First-principles data

TASK run on AgNCS [P21/m] finished: theoretical VBM–CBM gap = 2.9 eV; vs observed: AgNCS (C2/c): band gap 3.4 eV (powder, nanostructure, diffuse reflectance)
HSE12s run on Mn2PbO6 [#162] (remark: not the ground state) finished: theoretical VBM–CBM gap = 2.3 eV
evGW0@r2SCAN run on AgYOTe [#166] finished: theoretical VBM–CBM gap = 0.9 eV
GW (G0W0@r2SCAN) run on Mg2Ge4Te3Se3 [#8] finished: theoretical VBM–CBM gap = 0.8 eV
HSE06 hybrid DFT run on La4CS2 [Cmmm] finished: theoretical VBM–CBM gap = 0.0 eV
GLLB-SC run on ZrHfS3Se [#6], under uniaxial strain of +2% in the [001] direction finished: theoretical VBM–CBM gap = 1.8 eV
HSE06 hybrid DFT run on Ga2InSb3 [#119] finished: theoretical VBM–CBM gap = 0.5 eV
HSE06 hybrid DFT run on NaGeO6I [#149] finished: theoretical VBM–CBM gap = 4.7 eV
DFT (PBEsol) run on GaCo4Fe3 [#123] finished: theoretical VBM–CBM gap = 0.0 eV
rMS-RPBEl run on InTa3 [#123], ε = +2.4% along [001], all other strain components zero finished: theoretical VBM–CBM gap = 0.0 eV
HSE06 hybrid DFT run on PbSr4O5 [#79] finished: theoretical VBM–CBM gap = 3.7 eV
HSE06 hybrid DFT run on Zn3HgSe2Te2 [#156], under uniaxial strain of +1.5% in the [11-20] direction finished: theoretical VBM–CBM gap = 0.5 eV